Calculated properties

formula	symmetry	case	measured	method	remark	result
marcasite FeTe₂	-	structure from r2SCAN relaxation	-	HISS	-	calculated least direct gap 1.80 eV
K2EuSiSe5	P21/c	-	-	PBEsol	-	lattice constant a 11.571 Å; lattice constant b 9.742 Å; lattice constant c 8.727 Å; cell angle β 90.41 degrees
Pr₂Te₄O₁₁	C2/c	-	volume = 15.30 Å³/atom (diffraction)	MS2	-	volume 15.5 Å³ per atom
WOF₄	P1̄	-	-	PBE0	it relaxed far from the starting structure	calculated band gap 7.36 eV
RbClO₃	R3m	-	-	r²SCANh	-	calculated least direct gap 6.66 eV
cubic elpasolite Cs₂KMnF₆	-	-	-	r²SCAN+D3	-	formation energy -3.08 eV per atom
cubic ZrO₂	-	-	ZrO2 (monoclinic, P21/c): formation enthalpy = -261.5 kcal/mol (298 K)	vdW-DF3-opt2	-	formation energy -3.63 eV per atom
monoclinic WO₃	P2₁/c	-	volume = 13.22 Å³/atom (diffraction)	revTPSS	-	volume 14.1 Å³ per atom